Computed values

Experiment gives unstrained La2NiO4 (P42/ncm) an ordered moment of 1.7 μB (for Ni, roughly). revTPSS predicts that K2NiF4-type La2NiO4 (+2% biaxial strain parallel to (001)) has a density of electronic states g(E) within roughly 0.2 eV on either side of the Fermi level of 0.178 states/eV per atom, a spin polarization near EF of -59.43 % and a largest single-site spin moment (m_max) of 1.415 μ_B.